Computed values

BaSrSiO4 [P3] by r2SCAN => theoretical bandgap 5.14 eV
BaTb2O4 [C2/m] by HSE06 (remark: 4f levels left out) => theoretical bandgap 4.61 eV
ordered CuIn0.5Al0.5Se1.5S0.5 [P1] by HSE06 => theoretical bandgap 1.63 eV
Sr3PbS4 [R-3m] by HSE06 => theoretical bandgap 2.90 eV
TlScSiSeS3 [P21] by HSE06 => theoretical bandgap 3.02 eV
LiPt3 [Cmmm] by r2SCAN => theoretical bandgap 0.00 eV
inverse spinel magnesium orthotitanate [Imma] by DD-r2SCANH => theoretical bandgap 5.50 eV
ZrMo4C4 [C2/m] by PBE0 => theoretical bandgap 0.00 eV
alpha-tin monosulfide by HSE06 with spin-orbit coupling => theoretical bandgap 1.16 eV [measured: band gap = 1.1 eV (herzenbergite, indirect)]
ordered MgSn0.5Ge0.5As2 [I-42m] by HSE06+D3 => theoretical bandgap 0.68 eV
Ag2Be3O4 [R-3m] by HSE06 => theoretical bandgap 2.72 eV
Li6InN3 [Cc] by r2SCAN => theoretical bandgap 1.92 eV
CaAgMg2GaTe5 [C2221] by r2SCAN+rVV10 => theoretical bandgap 1.67 eV
ordered Mg0.75Cd0.25S [Cmmm] by HSE06 => theoretical bandgap 2.67 eV
ZnAl6As4Se4 [Pm] by HSE06 => theoretical bandgap 2.50 eV
TaMnGa4Al2 [P-4m2] by r2SCAN => theoretical bandgap 0.00 eV
epsilon-molybdenum trioxide by HSE06 => theoretical bandgap 3.29 eV [measured: MoO3 (Pnma): band gap = 2.8 eV (powder, diffuse reflectance)]
RaSi2S5 [Fd-3m] by HSE06 => theoretical bandgap 3.80 eV
LaTa3W2MoS12 [P3] by r2SCAN+rVV10 => theoretical bandgap 0.28 eV
Cu9Mg4Cd2Sb3O18 [C2/m] by HSE06 => theoretical bandgap 2.03 eV
Rb3Ta3W13S32 [P-6m2] by HSE06 => theoretical bandgap 2.21 eV
NiMo4S8 [P63mc] by HSE06 => theoretical bandgap 0.63 eV
Cs5Na13(BO3)6 [P1] by r2SCAN => theoretical bandgap 3.78 eV
LiZnBeAlS4 [I-4] by DD-r2SCANH with spin-orbit coupling => theoretical bandgap 5.05 eV